Compound	Space group	System	Functional	Remark	Result	experiment
β-GeTe	-	-	PBE0	doubtful: the step to a band edge, which was taken from another method's bands, may not hold here	calculated band gap 0.8 eV	GeTe (R3m): optical gap = 0.8 eV (crystalline, approximate absorption edge, probably Burstein-shifted above the true gap)
LaH2F	P6/mmm	-2% uniaxial strain along [11-20]	GGA-PBEsol	-	average lateral strain 0.338 %	-
W2Mo2SSe7	Cm	+0.75% biaxial strain in the (100) plane	PBE+D3(BJ)	-	maximum first-shell W–neighbour separation r_max 2.547 angstrom; lattice strain perpendicular to the (100) planes -0.288 %	-
Zr₂AlAgO₆	P4/mmm	using the AgAlTi₂O₆ cell parameters	GGA-PBE	doubtful: the average over energy may be far from the value at the Fermi level itself, and can even change the other way	density of electronic states g(E) within roughly 0.2 eV on either side of the Fermi level 0.163 states/eV per atom	-
Hg4TeSe3	P-43m	-	Stillinger-Weber (force field)	without LO-TO splitting	highest optical phonon frequency at Γ 211 cm⁻¹	-
GaIn₂PAs₂	Imm2	(100)-plane biaxial strain: +1.5%	vdW-DF-C09	-	atomic volume 26 Å³/atom	-
Hf₂BiNaO₆	P4mm	-	GGA-PBE	-	mass per unit volume 7.978 g/cm3; mean nearest-neighbour (NN) spacing 2.117 angstrom; length of lattice vector a 5.828 angstrom; unit-cell edge length c 4.197 angstrom; mean distance between the hafnium site and the 6 closest atoms 2.088 angstrom	-
PbHfBa₂O₆	P4/mmm	-	GGA-PBEsol	-	formation enthalpy -2.6 eV per atom	-
WLa₂MgO₆	R3̄	+3.6% equibiaxial strain in (112̄0), other strain components zero	PET-OMat-S (machine-learned potential)	-	E_strained − E_unstrained 20.31 meV/atom; average in-plane normal stress (+ tensile, − compressive) 6.937 GPa	-
GaBN2	Pmm2	at 1.5 GPa	GW (G₀W₀@PBE)	-	calculated band gap 3.7 eV	-
Ti₂ZrHf₂N₅	Cm	(010)-plane biaxial strain: +2.4%	GGA-PBE	doubtful	E_strained − E_unstrained 20.43 meV/atom	-
AgCu2Al	R-3m	at 8 GPa	GGA-PBE	-	density of electronic states g(E) within roughly 0.2 eV on either side of the Fermi level 0.268 states/eV per atom	-
CuBr-IV	-	-	r²SCAN+D3(BJ)	-	calculated band gap 1.4 eV	CuBr (γ, F-43m): band gap = 2.91 eV (298 K, direct)
Tl2As2SnS6	P-3	+0.5% uniaxial strain along [0001]	GGA-PBE	-	average lateral strain -0.050 %	-
WFeBa₂O₆	Fm3̄m	-	GGA-PBEsol	doubtful	highest spin magnetic moment among all atomic sites 3.498 Bohr magnetons	WFeBa2O6 (I4/m): ordered moment = 3.49 μB (for Fe, 10 K, neutron powder diffraction)
Sn₃MoS₈	R3̄m	-	PW91	doubtful: it includes the strain energy of another functional's geometry	formation enthalpy -0.4 eV per atom	-
InScN₂	R3̄m	-	r²SCAN	-	CBM effective mass 0.47 m_0	-
Sn₂Cu₃Ni₃	Pmm2	ε_[001] = +1%, uniaxial	GGA-PBE	-	density of electronic states g(E) within roughly 0.2 eV on either side of the Fermi level 0.529 states/eV per atom	-
ZnFePBr	Pm	-	r²SCAN	-	total magnetic moment per atom 0.0 μ_B/atom	-
epsilon-SnAg₃	Pmmn	-	GGA-PBEsol	-	maximum first-shell Sn–neighbour separation r_max 2.992 angstrom	-
Zr₂TiSe₆	R3̄	-	LDA	-	atomic volume 23 Å³/atom	-
Mg₃GeO₄	Cm	-	HSE06@PBE	-	calculated direct band gap 3.726 eV	-
Ti₂SrB₂O₇	R32	using the SrAl₂B₂O₇ cell parameters	GGA-PBEsol	-	total magnetic moment per atom 0.2 μ_B/atom	-
CuLuNBr	P3m1	-	HSE	-	calculated direct band gap 3.368 eV	-
Hg₇S₄Se₃	R3m	-	PET-OMAD-S+D3(BJ) (machine-learned potential)	-	second-order elastic constant C44 10.48 GPa; ν_VRH 0.404; longitudinal sound speed in the polycrystalline material 3.056 km s⁻¹; transverse sound velocity v_t of the polycrystalline aggregate 1.229 km s⁻¹; θ_D from elastic constants 140.0 K	-
SnCd₂O₄	Pbam	-	RPBE	doubtful	hole eff. mass (directional harmonic avg.) 2.646 m_0	-
MnIr	P4/mmm	-	LDA (VWN)	not the ground state	density of electronic states g(E) within roughly 0.2 eV on either side of the Fermi level 1.080 states/eV per atom; average electron speed at the Fermi level 4.562 10⁵ m/s; near-E_F spin polarization 12.77 %; highest spin magnetic moment among all atomic sites 1.105 Bohr magnetons	-
t-Bi₂Pt	-	(0001)-plane biaxial strain: -4.5%	PET-OMat-S (machine-learned potential)	-	atomic volume 27 Å³/atom	unstrained Bi2Pt (Pa-3): volume = 25.08 Å³/atom (diffraction)
Sr2Hg4CdTl	R-3m	-	PET-OMAD-S (machine-learned potential)	-	bulk modulus K 39 GPa	-
SnNiCuAu	Pmm2	-	GGA-PBE	-	density of electronic states g(E) within roughly 0.2 eV on either side of the Fermi level 0.421 states/eV per atom	-
SnScSbS4	I-4m2	-	GGA-PBE	-	atomic volume 24 Å³/atom	-
MnAlLaO₅	P3₁	-	PBE+U	-	atomic volume 14 Å³/atom	-